Computed values

SrZrO3 (R3m); PBE; density: 5.161 g/cm³; mean distance to the nearest neighbour: 2.178 Å; lattice constant a: 5.890 Å; lattice constant c: 7.288 Å; mean distance from the Zr site to its 6 nearest neighbours: 2.094 Å [experimental value: SrZrO3 (Pnma): density = 5.48 g/cm³]
Cd3HgS3Se (Pm); PBE+D3; hole mass (harmonic mean over directions): 0.214 m_e
cubic CoFeGaMn (No. 216); PBEsol; lattice constant a: 5.647 Å; density: 8.830 g/cm³; mean distance to the nearest neighbour: 2.445 Å [experimental value: a = 5.81 Å (powder XRD)]
Ni3AgCuIn (P-6m2), at 10 GPa; PBEsol; density of states within about 0.2 eV of the Fermi level: 0.599 states/eV per atom
Al2AsN (Cm); PBEsol; mean distance from the Al site to its first shell of neighbours: 1.943 Å
orthorhombic Co2NbRu2Ta (No. 44); MACE-MPA-0 (machine-learned potential) (remark: without LO-TO splitting); top optical phonon: 310 cm⁻¹
Al8P7As (R3); GFN1-xTB (tight binding); lowest optical phonon at the zone centre (negative if imaginary): 84.09 cm⁻¹
trigonal Ga4Se3Te (No. 156); PET-OMAD-S+D3(BJ) (machine-learned potential); volume: 24.1 Å³ per atom